Simulation summary

Compound & Symmetry & Method & Result & observed \\
\hline
LaTaN3 & Cm & DFT-r2SCAN & n for E ∥ (θ = 13° from z, φ = 180° from x) 2.912; n for E ∥ (θ = 77° from z, φ = 0° from x) 3.012; index of refraction for b-polarized light 3.037 & - \\
CaGe4O9 & C2 & DFT-r2SCAN & n for E ∥ (θ = 79° from z, φ = 0° from x) 1.796; index of refraction for b-polarized light 1.807; n for E ∥ (θ = 11° from z, φ = 180° from x) 1.826 & - \\
BaAg2SnS4 & I222 & DFT-r2SCAN & na 2.540; index of refraction for b-polarized light 2.459; nc 2.319 & - \\
CuScAs2O7 & C2 & DFT-r2SCAN & n for E ∥ (θ = 60° from z, φ = 180° from x) 1.925; index of refraction for b-polarized light 2.059; n for E ∥ (θ = 30° from z, φ = 0° from x) 2.162 & - \\
Cu3NbTe2Se2 & Cmm2 & DFT-r2SCAN & na 2.968; index of refraction for b-polarized light 2.836; nc 2.849 & - \\
Cu2MgSiTe3S & Cm & r²SCAN and r²SCAN+rVV10 & n for E ∥ (θ = 89° from z, φ = 180° from x) 2.813; index of refraction for b-polarized light 2.911; n for E ∥ (θ = 1° from z, φ = 0° from x) 3.014 & - \\
wurtzstannite CZGS & - & DFT-r2SCAN & na 2.692; index of refraction for b-polarized light 2.799; nc 2.837 & Cu2ZnGeS4 (I-4): refractive index 2.65 (at 886 nm, variable-angle spectroscopic ellipsometry); Cu2ZnGeS4 (phase not stated): refractive index 2.65 (at 886 nm, at photon energy 1.4 eV) \\
Ba2BiInSe5 & Cmc21 & r²SCAN and r²SCAN+rVV10 & na 2.878; index of refraction for b-polarized light 2.621; nc 2.624 & - \\
CuZn2AlSe4 & I-42m & DFT-r2SCAN & ordinary index of refraction no (E ⊥ c) 2.595; nc 2.590 & - \\
Rb3SmP2S8 & P21 & DFT-r2SCAN & n for E ∥ (θ = 43° from z, φ = 180° from x) 1.911; index of refraction for b-polarized light 2.035; n for E ∥ (θ = 47° from z, φ = 0° from x) 2.047 & - \\
chalcopyrite MgSnAs2 & - & r²SCAN and r²SCAN+rVV10 & ordinary index of refraction no (E ⊥ c) 3.069; nc 3.188 & - \\
Sr6Nb2O11 & P1 & DFT-r2SCAN & n for E ∥ (θ = 85° from z, φ = −36° from x) 1.923; n for E ∥ (θ = 50° from z, φ = 58° from x) 1.943; n for E ∥ (θ = 40° from z, φ = −132° from x) 1.945 & - \\
ordered Hg0.5Zn0.5S & Cm & DFT-r2SCAN & n for E ∥ (θ = 75° from z, φ = 0° from x) 2.640; index of refraction for b-polarized light 2.654; n for E ∥ (θ = 15° from z, φ = 180° from x) 2.694 & - \\
K2Be2Si6O15 & Cmc21 & DFT-r2SCAN & na 1.531; index of refraction for b-polarized light 1.526; nc 1.528 & - \\
bismuthyl nitrate (BiO(NO3)) & Aem2 & DFT-r2SCAN & na 1.943; index of refraction for b-polarized light 2.126; nc 1.963 & - \\
barium indium oxide (Ba2In2O5) & I-42m & DFT-r2SCAN & ordinary index of refraction no (E ⊥ c) 2.046; nc 2.013 & - \\
Cs2LiVO4 & Cmc21 & DFT-r2SCAN & na 1.724; index of refraction for b-polarized light 1.706; nc 1.720 & - \\
Cd2ZnSe2S & Cmc21 & r²SCAN and r²SCAN+rVV10 & na 2.473; index of refraction for b-polarized light 2.454; nc 2.461 & - \\
K2S2 & P-62m & DFT-r2SCAN & ordinary index of refraction no (E ⊥ c) 1.655; nc 1.880 & - \\
La3AlS6 & Cmc21 & r²SCAN and r²SCAN+rVV10 & na 2.361; index of refraction for b-polarized light 2.327; nc 2.375 & - \\
B2S2O9 & C2 & DFT-r2SCAN & n for E ∥ (θ = 9° from z, φ = 0° from x) 1.587; index of refraction for b-polarized light 1.617; n for E ∥ (θ = 81° from z, φ = 180° from x) 1.624 & - \\
GaAl2Sb3 & Cc & r²SCAN and r²SCAN+rVV10 & index of refraction for b-polarized light 3.383; n for E ∥ (θ = 58° from z, φ = 180° from x) 3.383; n for E ∥ (θ = 32° from z, φ = 0° from x) 3.388 & - \\
Ba4As2O & I4mm & r²SCAN and r²SCAN+rVV10 & ordinary index of refraction no (E ⊥ c) 2.783; nc 2.728 & - \\
Cd3Se2S & Cc & r²SCAN and r²SCAN+rVV10 & index of refraction for b-polarized light 2.484; n for E ∥ (θ = 63° from z, φ = 0° from x) 2.485; n for E ∥ (θ = 27° from z, φ = 180° from x) 2.485 & - \\
BaCuAsS4 & I-4 & DFT-r2SCAN & ordinary index of refraction no (E ⊥ c) 2.586; nc 2.401 & - \\
BeP2 & P41212 & DFT-r2SCAN & ordinary index of refraction no (E ⊥ c) 2.944; nc 2.835 & - \\
Ag2ScAlTe4 & I-4 & r²SCAN and r²SCAN+rVV10 & ordinary index of refraction no (E ⊥ c) 2.779; nc 2.773 & - \\
Al2Sn2S5 & Pna21 & DFT-r2SCAN & na 2.548; index of refraction for b-polarized light 2.574; nc 2.702 & - \\
Ag3(PF6)F2 & C222 & DFT-r2SCAN & na 1.583; index of refraction for b-polarized light 1.574; nc 1.594 & - \\
BaCu2SnSeS3 & P1 & DFT-r2SCAN & n for E ∥ (θ = 69° from z, φ = −80° from x) 2.338; n for E ∥ (θ = 64° from z, φ = 180° from x) 2.702; n for E ∥ (θ = 34° from z, φ = 44° from x) 2.890 & - \\
magnesium tellurite molybdate (MgMoTeO6) & P21212 & DFT-r2SCAN & na 2.110; index of refraction for b-polarized light 2.178; nc 1.866 & - \\
Ag2SnSiS4 & Pmn21 & DFT-r2SCAN & na 2.918; index of refraction for b-polarized light 2.486; nc 2.616 & - \\